Calculated properties

Crystal; Symmetry; System; Theory; Remark; Cell volume per atom [Å³/atom]; observed
rhombohedral SnZnSe2; No. 160; at p = 1 GPa; vdW-DF2; -; 30; -
PdNiSn; P4/nmm; -; DFT (r2SCAN); -; 16; -
tetragonal Cu3GaS4; No. 121; -; DFT (PBEsol); -; 18; -
monoclinic Zr3Au6Fe2Co; No. 12; -; hybrid DFT (HSE06); -; 16; -
Ni4Se3O; I-42m; -; DFT (PBEsol); doubtful: it relaxed to a cell whose proportions differ from the given one's by over 8%; 15; -
B2NP; Pmn21; at 3 GPa; DFT (PBEsol); -; 8; -
cubic MgSnF6; No. 225; -; DFT (PBEsol); -; 15; -
AgAlS2; P-4m2; at 1.5 GPa; PET-OMat-S (machine-learned potential); -; 21; AgAlS2 (P3m1) at ambient pressure: volume = 18.14 Å³/atom (diffraction)
rhombohedral In7P4As2Sb; No. 160; -; DFT (r2SCAN); -; 28; -
orthorhombic Li2H4O2BrI; No. 25; -; r2SCAN+D3(BJ); -; 14; -
tetragonal ScRhIn5; No. 123; -; DFT (PBEsol); -; 21; -
orthorhombic CsAlH2; No. 63; -; WC; -; 23; -
rhombohedral ordered Mg0.4Cd0.6S; No. 166; -; OFR2; -; 19; -
orthorhombic ordered MgZn0.5Cd0.5PtO4; No. 44; under uniaxial strain of -1% in the [010] direction; MACE-MPA-0+D3(BJ) (machine-learned potential); -; 12; -
monoclinic TeBr3; No. 8; at p = 2 GPa; optB88-vdW; -; 31; -
orthorhombic Cu2ZnGeS2Se2; No. 42; -; DFT (PBEsol); -; 20; -
V5Ru; Cmmm; -0.75% biaxial strain in the (100) plane; DFT (PBEsol); -; 13; -
hexagonal CsZnAs; No. 194; -; DFT (r2SCAN); -; 31; -
tetragonal TiTa7; No. 123; -; SOGGA; -; 17; -
rhombohedral Ge2ScSbSe5; No. 160; -; rVV10; -; 26; -
tetragonal MgSc3Ru2; No. 123; -; PET-OMat-S (machine-learned potential); -; 19; -
MgIr3; Imm2; at 12 GPa; DFT (PBEsol); -; 14; -
cubic LiLaScCd; No. 216; -; DFT (PBEsol); -; 25; -
cubic Sn3MnO; No. 221; -; DFT (PBEsol); -; 20; -
tetragonal BaPtN; No. 131; -; DFT (r2SCAN); -; 21; -
zircon-type ScVO4; No. 141; -; DFT (r2SCAN); -; 12; volume = 11.72 Å³/atom (diffraction)
L10 CoPt; No. 123; under uniaxial strain of -2% in the [001] direction; revTPSS; -; 13; unstrained CoPt (P4/mmm): volume = 13.34 Å³/atom (diffraction)
trigonal VCr2SiC4; No. 156; -; TPSS; -; 10; -
orthorhombic Mg3Hf2ZrNi6; No. 71; -; HISS; -; 15; -
tetragonal TaGeAs; No. 107; -; DFT (LDA); -; 16; -
tetragonal ordered ZnGe0.5Si0.5N2; No. 121; under uniaxial strain of -2% in the [001] direction; PET-OMat-S (machine-learned potential); -; 11; -
triclinic Mg3Hf4Zr2; No. 2; at p = 3 GPa; hybrid DFT (HSE06); -; 22; -